Q: What does r2SCAN+rVV10 give for orthorhombic BaCuInS₃ (space group No. 63)?
A: The volume is 21.8 Å³ per atom.

Task: estimate the DFT (r2SCAN) result for monoclinic Na₂Dy₂Cu₄Sc₂S₉ (space group No. 12).
Answer: electronic permittivity by r2SCAN 7.24

Q: What does r2SCAN+rVV10 give for monoclinic CuInSe₂ (space group No. 10)?
A: The volume is 24.4 Å³ per atom.
Experimentally, CuInSe2 (I-42d) has a volume of 24.29 Å³/atom (diffraction).

Q: What does DFT (r2SCAN) give for triclinic Hf₈O₁₃Se₃ (space group No. 1)?
A: The shear modulus is 75 GPa and the Young's modulus is 190 GPa.

Q: What does r2SCAN+rVV10, against HSE06's band edges give for interstitial H in orthorhombic Ag₂SiSe₃ (space group No. 36)?
A: The defect's deepest level, from the nearer band edge is 0.64 eV, the defect's donor level, below the conduction-band bottom is 0.84 eV, the defect's acceptor level, above the valence-band top is 0.64 eV and the formation energy of interstitial H⁺ at the valence-band top is 0.70 eV.

Q: What does G₀W₀@r2SCAN (with r2SCAN's spin-orbit coupling added) give for monoclinic Cs₄Te₃Se (space group No. 10)?
A: The calculated least direct gap by G0W0 with spin-orbit coupling is 2.61 eV and the calculated excess of the least direct gap over the band gap by G0W0 with spin-orbit coupling is 0.07 eV.

Task: estimate the DFT (r2SCAN) result for the monoclinic PdTi₅Si₁₂O₃₆(1 0 0) surface (space group No. 5).
Answer: surface energy 1.18 J/m²

Task: estimate the DFT (r2SCAN) result for orthorhombic AlTi₁₅O₃₂ (space group No. 65).
Answer: calculated band gap 0.00 eV